DFT results

At the MACE-MPA-0 (machine-learned potential) level, α-trisilicon tetranitride (biaxially strained by -2.25% in the (0001) plane) shows a mean atomic volume of 10.3 Å^3/atom. Experimentally, unstrained Si3N4 (P31c) has a volume of 10.49 Å³/atom (diffraction).